Calculated properties

Crystal, Space group, Case, Method, Remark, Result, observed
ordered Cd0.75Zn0.25Se0.75Te0.25, No. 6, "Zn-site Au, 1 in 4", r2SCAN, -, energy of substitution 2.27 eV, -
La4RuIr, Cmmm, "(100) surface, 14.1 Å film", HISS+SOC, doubtful: it includes the strain energy of another functional's geometry, surface formation energy 0.68 J m⁻², -
HfZr2CN2, No. 139, "C-site P, 1 in 5", r2SCAN, -, a 3.284 angstrom; lattice parameter c 13.98 angstrom; mean distance between the dopant and its 6 nearest neighbours 2.450 angstrom; ΔV/V (per-atom volumes) 2.806 %, -
CoGaGe(100) slab, No. 129, 7.8 Å film, r2SCAN, -, net magnetic moment μ 0.03 μ_B/atom, -
Zr2TiPdTe8, No. 6, "two-dimensional crystal, 1 layer", r²SCAN+rVV10, -, cleaving energy 0.34 J m⁻², -
AgPdAuSn4, No. 10, -, LDA, doubtful: it includes the strain energy of another functional's geometry, enthalpy of formation -0.24 eV/atom, -
Ti2RuCoSi2(100) slab, No. 31, 5.7 Å film, r2SCAN, -, surface formation energy 2.51 J m⁻², -
ordered CsMgZn3As2.5P0.5, No. 42, -, r²SCAN-L, -, directionally averaged hole effective mass (harmonic mean) 0.352 mₑ, -
Na2Tl3Br5, No. 12, -, PET-OMat-S (machine-learned potential), -, shear modulus (VRH average) 7.40 GPa; Hill Young's modulus E_H 19.08 GPa; Hill-averaged Poisson ratio 0.290; longitudinal wave velocity of the polycrystalline aggregate 2.208 km s⁻¹; transverse elastic wave velocity in the polycrystal 1.200 km s⁻¹; Debye temperature (elastic) 122.8 K, -
WAl3, No. 12, "neutral missing Al atom (site 1 of 6), 32-atom cell, W-rich", PBEsol, -, formation energy E_f 2.25 eV, -
cesium tetrachloroplatinate, No. 123, "neutral missing Cs atom, 28-atom cell", HSE06, -, calculated maximum gap around the Fermi energy 3.244 eV; calculated HOMO-LUMO energy gap ΔE_HL 0.000 eV; total spin moment per cell 1 Bohr magnetons; maximum atom-resolved spin moment 0.145 Bohr magnetons, -
TaWMo14, P4/mmm, "Nb substituting for Mo (site 3 of 5), 1 in 28", PBEsol, -, energy of substitution -0.40 eV, -
KTlAu2Te2, No. 164, -, PBEsol, -, softest optical mode frequency at q = 0 (negative if unstable) 29.43 cm^-1, -
PdAu2(10-11) slab, No. 166, 8.6 Å film, HSE06, -, calculated band gap 0.00 eV, -
W2As3, No. 12, -, HSE06, -, N(E) within ~0.4 eV of E_F 0.254 states/eV per atom, -
ZrCrGe(10-10) slab, No. 189, 17.5 Å film, PBEsol, -, net magnetic moment μ 0.59 μ_B/atom, -
ordered W0.5Mo0.5S1.75Te0.25, No. 6, "Mo-site Bi (next to 5 S and 1 Te), 1 in 4", SevenNet-l3i5+D3(BJ) (machine-learned potential), -, energy of substitution 4.23 eV, -
Cs2BiF6(111) slab, No. 225, 21.5 Å film, HSEsol, "doubtful: the average over energy may be far from the value at the Fermi level itself, and can even change the other way", N(E) within ~0.2 eV of E_F 0.522 states/eV per atom, -
bismuth antimonate, No. 88, -, PBEsol, -, atomic volume 13.5 Å3/atom, "BiSbO4 (C2/c): volume = 12.86 Å³/atom (293 K, diffraction)"
silver antimony sulfide, No. 99, -, r2SCAN, -, calculated band gap 0.00 eV, AgSbS2 (phase not stated): band gap = 1.73 eV
GaAlGe, -, "film with its surfaces parallel to the (110) planes, about 11 Å thick (on the ordered crystal's own axes), with Mg for the outermost Al", WC, -, workfunction 3.49 eV, -
NbVB(100) slab, No. 139, 6.6 Å film, MACE-MPA-0 (machine-learned potential), -, surface formation energy 2.75 J m⁻², -
MoAl4, No. 8, "Mo-site Ag (11-fold site), 1 in 6", N12, -, N(E) within ~0.4 eV of E_F 0.259 states/eV per atom, -
Ge4Se3Te, P21/m, "sheet, 2 layers", r²SCAN+rVV10, -, ionization potential (IP) 4.77 eV, -
Ga2V2O7, No. 12, -, PET-OMat-S (machine-learned potential), -, atomic volume 12.2 Å3/atom, -
Al2SnI2Br4, P1, -, HSE06+D3, -, atomic volume 38.2 Å3/atom, -
full-Heusler HfCo2Ga, -, "neutral Co antisite on the Hf site, 32-atom cell", r2SCAN, -, N(E) within ~0.4 eV of E_F 0.435 states/eV per atom; spin polarization near E_F 32.07 %; total spin moment per cell 13.07 Bohr magnetons; maximum atom-resolved spin moment 2.198 Bohr magnetons, -
CrZrTaC3, No. 44, -, HSE06, -, N(E) within ~0.4 eV of E_F 0.130 states/eV per atom; spin polarization near E_F 19.99 %; maximum atom-resolved spin moment 2.593 Bohr magnetons, -
Hf5CN4(110) slab, No. 12, 6.0 Å film, LDA, doubtful: it includes the strain energy of another functional's geometry, surface formation energy 3.40 J m⁻², -
Ca5MgS6, No. 12, -, r2SCAN, -, directionally averaged hole effective mass (harmonic mean) 0.530 mₑ, -
Ta3Ni2, No. 139, -, PBEsol, without LO-TO splitting, highest Γ-point phonon frequency 221 cm^-1, -
Mn5Si3-type pentaniobium trisilicide, -, "Si-site Pt, 8.33% Pt", BLYP, -, N(E) within ~0.4 eV of E_F 0.718 states/eV per atom, -